Li4ZnAs2O8 in P21/c by r2SCAN+U => shear modulus G 32 GPa, Young's modulus (Y) 81 GPa
GaCo3Gd3 in Cmcm by r²SCAN => shear modulus G 22 GPa, Young's modulus (Y) 60 GPa
Cs2P2S6 in Immm by r²SCAN => shear modulus G 5 GPa, Young's modulus (Y) 13 GPa
TaTc in Pm-3m by r²SCAN => shear modulus G 142 GPa, Young's modulus (Y) 364 GPa
In3Mg2Y in Cmmm by r²SCAN => shear modulus G 36 GPa, Young's modulus (Y) 90 GPa
Ga6La2Sr in P6/mmm by r²SCAN => shear modulus G 51 GPa, Young's modulus (Y) 120 GPa
CuAlBr4 in P-42c by r²SCAN => shear modulus G 8 GPa, Young's modulus (Y) 20 GPa
cubic ZrBaO3 in Pm-3m by r2SCAN+rVV10 => shear modulus G 103 GPa, Young's modulus (Y) 256 GPa [lab value: shear modulus = 103 GPa (cubic perovskite), Young's modulus = 240.5 GPa (polycrystal, 96% dense, 298 K)]
Sc2CO in R-3m by r²SCAN => shear modulus G 128 GPa, Young's modulus (Y) 308 GPa
ScEr3S6 in P21/m by r2SCAN+rVV10 => shear modulus G 43 GPa, Young's modulus (Y) 111 GPa
MnCrP2O8 in P21/m by r2SCAN+U => shear modulus G 51 GPa, Young's modulus (Y) 125 GPa
PbKBP2O8 in Cc by r²SCAN => shear modulus G 18 GPa, Young's modulus (Y) 49 GPa